{"compound": "Pd2CuAu", "space_group": "P4/mmm", "method": "hybrid DFT (HSE06)", "remark": "doubtful: it relaxed to a cell whose proportions differ from the given one's by over 8%", "calculated bandgap energy [eV]": 0.00}
{"compound": "InMg5", "space_group": "P4/mmm", "method": "DFT (r2SCAN)", "cell volume per atom [Å³/atom]": 22.8}
{"compound": "RbNaMgO2", "space_group": "C2/c", "method": "MACE-MPA-0 (machine-learned potential)", "enthalpy of formation [eV atom⁻¹]": -1.86}
{"compound": "GeSiN2O", "space_group": "Cm", "method": "hybrid DFT (HSE06)", "calculated bandgap energy [eV]": 5.45}
{"compound": "BaPdGeSi2", "space_group": "I4mm", "method": "OFR2", "N(E) within ~0.2 eV of EF [states/eV per atom]": 0.344}
{"compound": "Cd6MgSe3Te4", "space_group": "R3m", "method": "SevenNet-l3i5+D3(BJ) (machine-learned potential)", "bulk modulus K [GPa]": 41}
{"compound": "VP2", "space_group": "C2/m", "system": "+1.6% uniaxial strain along [001]", "method": "DFT (r2SCAN)", "lattice constant a [Å]": 8.423, "b [Å]": 3.102, "lattice constant c [Å]": 7.272, "density [g/cm³]": 4.540, "average nearest-neighbor distance ⟨dNN⟩ [Å]": 2.372, "min. V–1NN distance [Å]": 2.424, "lab value": "VP2 (C2/m): a = 8.463, b = 3.105, c = 7.169 Å (Rietveld refinement of powder XRD, on the paper's own axes); unstrained VP2 (C2/m): density = 4.557 g/cm³ (X-ray)"}
{"compound": "SiGe3", "space_group": "Imm2", "method": "hybrid DFT (HSE06)", "calculated bandgap energy [eV]": 0.61}
{"compound": "InGaAl3N5", "space_group": "R3m", "method": "DFT (r2SCAN)", "remark": "doubtful", "lattice thermal conductivity parallel to c (300 K) [W m-1 K-1]": 27.29}
{"compound": "PdNiAgIn2", "space_group": "P3m1", "system": "at 4 GPa", "method": "LAK", "cell volume per atom [Å³/atom]": 18.9}
{"compound": "MgLaScIn", "space_group": "F-43m", "method": "DFT-PBEsol", "lowest optical-branch frequency at the BZ center (negative for an imaginary mode) [cm-1]": 123.2, "e-ph coupling constant": 0.275, "electron mean free path λ (300 K) [nm]": 3.938}
{"compound": "TiO2(B)", "method": "DFT-PBEsol", "remark": "without LO-TO splitting", "top zone-centre optical mode [cm-1]": 837, "lab value": "TiO2 (C2/m): highest zone-centre phonon = 857 cm⁻¹ (nanostructure, Raman spectroscopy)"}
{"compound": "La3YPd4O10", "space_group": "Pm", "method": "DFT-PBEsol", "polycrystalline transverse sound velocity [km s⁻¹]": 2.700, "ΘD (elastic) [K]": 380.4}
{"compound": "HgCdSSe", "space_group": "P6_3mc", "method": "HISS", "calculated minimum direct band gap [eV]": 1.164}
{"compound": "reidite (ZrSiO4)", "space_group": "I41/a", "system": "at 10 GPa", "method": "LAK", "calculated bandgap energy [eV]": 4.88, "lab value": "ZrSiO4 (phase not stated) at ambient pressure: band gap = 6.5 eV (approximate)"}
{"compound": "CsNa2TlCl4", "space_group": "P2/m", "method": "DFT (r2SCAN)", "enthalpy of formation [eV atom⁻¹]": -1.86}
{"compound": "Si2Sb2TeSe5", "space_group": "P1", "system": "at 1 GPa", "method": "HSE06+D3(BJ)", "calculated bandgap energy [eV]": 0.78}
{"compound": "C11b Cr2Al", "system": "+1.6% biaxial strain in the (110) plane, other dimensions held", "method": "MACE-MPA-0 (machine-learned potential)", "remark": "without LO-TO splitting", "top zone-centre optical mode [cm-1]": 312}
{"compound": "Cd3PBrI2", "space_group": "Pm", "method": "hybrid DFT (HSE06)", "calculated bandgap energy [eV]": 2.14}
{"compound": "CaTiPt2Ga", "space_group": "I-4m2", "method": "DFT-PBEsol", "enthalpy of formation [eV atom⁻¹]": -0.84}
{"compound": "β-GaS", "space_group": "P6_3/mmc", "method": "r2SCAN+D3(BJ)", "cell volume per atom [Å³/atom]": 21.4, "lab value": "volume = 21.57 Å³/atom (diffraction)"}
{"compound": "CuNb2S5O", "space_group": "P1", "system": "+4.5% uniaxial strain along [010], other dimensions held", "method": "DFT-PBEsol", "remark": "without LO-TO splitting", "top zone-centre optical mode [cm-1]": 652}
{"compound": "Cu2AlGaS4", "space_group": "I-4", "method": "DFT (LDA)", "remark": "doubtful: it includes the strain energy of another functional's geometry", "enthalpy of formation [eV atom⁻¹]": -0.80}
{"compound": "Ga2S2Se", "space_group": "Imm2", "method": "PET-OMAD-S (machine-learned potential)", "lowest optical-branch frequency at the BZ center (negative for an imaginary mode) [cm-1]": 54.03}
{"compound": "Ga4Al3As3Sb4", "space_group": "R3m", "method": "DFT (LDA)", "remark": "doubtful: it includes the strain energy of another functional's geometry", "enthalpy of formation [eV atom⁻¹]": -0.19}
{"compound": "RbScPH", "space_group": "P6_3mc", "method": "DFT (LDA)", "calculated minimum direct band gap [eV]": 1.949}
{"compound": "FeCd2Ag", "space_group": "P4/mmm", "system": "+2% biaxial strain in the (001) plane", "method": "DFT (r2SCAN)", "N(E) within ~0.2 eV of EF [states/eV per atom]": 0.462, "Fermi-surface average of vF [10⁵ m/s]": 6.433, "spin polarization near the Fermi level [%]": -39.81, "maximum spin magnetic moment on a single atom [Bohr magnetons]": 3.047, "strain energy per atom [meV atom⁻¹]": 1.510, "average in-plane stress (σxx + σyy)/2 (tensile > 0) [GPa]": 0.689}
{"compound": "Hf3Si4C7", "space_group": "R3m", "system": "on the lattice of Ti3Si4C7", "method": "AM05", "calculated minimum direct band gap [eV]": 0.849}
{"compound": "YMn2Cu", "space_group": "R3m", "system": "on the lattice of YMn2Zn", "method": "DFT-PBEsol", "remark": "doubtful", "N(E) within ~0.2 eV of EF [states/eV per atom]": 0.693, "Fermi-surface average of vF [10⁵ m/s]": 1.832, "spin polarization near the Fermi level [%]": -11.50, "maximum spin magnetic moment on a single atom [Bohr magnetons]": 1.485}
{"compound": "Cd2Zn3Te5", "space_group": "I-4m2", "method": "r2SCAN+rVV10", "cell volume per atom [Å³/atom]": 30.6}
{"compound": "GaIn4P2As3", "space_group": "I-4m2", "method": "hybrid DFT (HSE06)", "calculated minimum direct band gap [eV]": 0.820}
{"compound": "Hg2Br3I", "space_group": "Cm", "system": "at 1 GPa", "method": "r2SCAN+D3(BJ)", "calculated bandgap energy [eV]": 1.94}